First-principles data

[SevenNet-l3i5 (machine-learned potential)] Ni₃Mn (P4/mmm) (remark: doubtful: it relaxed to a cell whose proportions differ from the given one's by over 8%): V/N = 10.7 Å³/atom; vs experiment: Ni3Mn (Pm-3m): volume 11.60 Å³/atom (diffraction)
[revPBE] VNbTaN₃ (P3m1) (remark: doubtful: it includes the strain energy of another functional's geometry): formation enthalpy = -1.09 eV per atom